DFT results

- AuS3SnY (No. 63), biaxially strained by -0.75% in the (001) plane: r²SCAN atomic volume 24.1 Å³/atom
- AgCdS4TlZn (No. 5): GGA-PBEsol atomic volume 23.3 Å³/atom
- TaMoCo4Al2 (P4/mmm), -1.5% biaxial strain in the (001) plane: EAM (force field) atomic volume 13.7 Å³/atom
- In4Al3N2As5 (R3m): r²SCAN atomic volume 22.1 Å³/atom
- CrPtPdNi (P2/m): GGA-PBEsol atomic volume 13.3 Å³/atom
- fcc argon: HSE06+D3 atomic volume 42.7 Å³/atom
- selenium trioxide (SeO3) (No. 167): GGA-PBEsol atomic volume 9.7 Å³/atom; vs experiment: SeO3 (P-421c): volume = 15.32 Å³/atom (diffraction)
- Rb2PbS2 (Ibam): PET-OMAD-S (machine-learned potential) atomic volume 35.4 Å³/atom
- gamma-TiAl (P4/mmm), +1.5% uniaxial strain along [110]: MACE-MPA-0 (machine-learned potential) atomic volume 16.2 Å³/atom
- Li2O3Ta (No. 15): SevenNet-l3i5 (machine-learned potential) atomic volume 9.4 Å³/atom
- scheelite yttrium niobate, P = 2 GPa: SevenNet-l3i5 (machine-learned potential) atomic volume 12.7 Å³/atom; vs experiment: YNbO4 (C2/c) at ambient pressure: volume = 12.36 Å³/atom (diffraction)
- Cu3CdSn2O6 (P4mm): r2SCAN+rVV10 atomic volume 12.7 Å³/atom
- OsTa2 (No. 164): GGA-PBEsol atomic volume 16.2 Å³/atom
- Mg2GaSbN4 (Pmn21): PET-MAD-S 1.6 (machine-learned potential) atomic volume 12.9 Å³/atom
- AlC6Si5Ti12 (No. 189): r²SCAN atomic volume 13.0 Å³/atom
- demicheleite-(Br) (bismuth sulfobromide) (No. 62), biaxially strained by +1.2% in the (010) plane: r2SCAN+D3(BJ) atomic volume 28.0 Å³/atom; vs experiment: unstrained BiSBr (Pnma): volume = 26.00 Å³/atom (diffraction)
- α-beryllium bromide: PET-OMAD-S+D3(BJ) (machine-learned potential) atomic volume 24.4 Å³/atom; vs experiment: volume = 26.77 Å³/atom (diffraction)
- V2W2C3 (C2/m): r²SCAN atomic volume 10.6 Å³/atom
- C5MoSi4 (No. 160): r²SCAN atomic volume 10.8 Å³/atom
- Co4NiPt5 (No. 123), P = 1.5 GPa: BEEF-vdW atomic volume 13.6 Å³/atom
- CuRuW (No. 107): r²SCAN atomic volume 13.8 Å³/atom
- hexagonal C40 titanium disilicide: HSE atomic volume 13.9 Å³/atom; vs experiment: TiSi2 (Fddd): volume = 14.14 Å³/atom (diffraction)
- AlH6KRu (No. 149): HSE atomic volume 11.4 Å³/atom
- Rn (Fm-3m): rVV10 atomic volume 59.0 Å³/atom
- MgMo5Se8 (No. 216): LDA atomic volume 20.6 Å³/atom
- Ru2W3 (No. 166): GGA-PBEsol atomic volume 15.0 Å³/atom
- CuTi3 (No. 221), biaxially strained by -1% in the (110) plane: LDA atomic volume 14.5 Å³/atom; vs experiment: unstrained CuTi3 (P4/mmm): volume = 15.53 Å³/atom (diffraction)
- Nb11Ta (No. 71): MACE-MPA-0 (machine-learned potential) atomic volume 18.3 Å³/atom
- AsB6NP4 (No. 156), P = 10 GPa: GFN1-xTB (tight binding) atomic volume 10.6 Å³/atom
- LiNbO2 (P63/mmc), -3.6% uniaxial strain along [11-20]: SevenNet-0 (machine-learned potential) atomic volume 9.8 Å³/atom; vs experiment: unstrained LiNbO2 (P63/mmc): volume = 9.66 Å³/atom (diffraction)
- Ag2Ca3Ga (No. 123): HISS atomic volume 26.1 Å³/atom
- YLu2TaO7 (Cmcm), +1.5% biaxial strain in the (001) plane: HSE atomic volume 13.1 Å³/atom